Formula	Space group	Method	Average volume per atom [A^3/atom]	experimental value
AlCu	#221	SevenNet-l3i5 (machine-learned potential)	13.3	AlCu (C2/m): volume 14.03 Å³/atom (diffraction)